Calculated properties

Sn<sub>5</sub>C<sub>3</sub> in P-43m / PET-MAD-S 1.6 (machine-learned potential) / bulk modulus: 88 GPa
Pd<sub>3</sub>Fe in C2/m / EAM (force field) / bulk modulus: 195 GPa; vs observed: Pd3Fe (atomically ordered cubic (Cu3Au type), Pm-3m): bulk modulus 183 GPa (high-pressure powder neutron diffraction)
In<sub>3</sub>P<sub>2</sub>As in Pmm2 / GFN1-xTB (tight binding) / bulk modulus: 62 GPa
In2NP in P-4m2 / DFT-r2SCAN / bulk modulus: 95 GPa
SrSi2 in P6/mmm / DFT-PBEsol / bulk modulus: 57 GPa; vs observed: SrSi2 (SrSi2 type, P4332): bulk modulus 50.3 GPa
ordered CdTe<sub>0.75</sub>Se<sub>0.25</sub> in R3m / PET-OMat-S (machine-learned potential) / bulk modulus: 38 GPa
SnGe<sub>2</sub> in P3m1 / GFN1-xTB (tight binding) / bulk modulus: 65 GPa
Cr<sub>2</sub>Fe<sub>2</sub>Ni in Fmm2 / PET-OMat-S (machine-learned potential) / bulk modulus: 176 GPa
B2 RuAl / DFT (LDA) / bulk modulus: 231 GPa; vs observed: bulk modulus 208 GPa (polycrystal, experimental column of Table 8)
FeCoF4 in Cmmm / SevenNet-0 (machine-learned potential) / bulk modulus: 96 GPa
Hg<sub>3</sub>SeTe<sub>2</sub> in P3m1 / Stillinger-Weber (force field) / bulk modulus: 45 GPa
MgSnCSe in R3m / MACE-MPA-0 (machine-learned potential) / bulk modulus: 54 GPa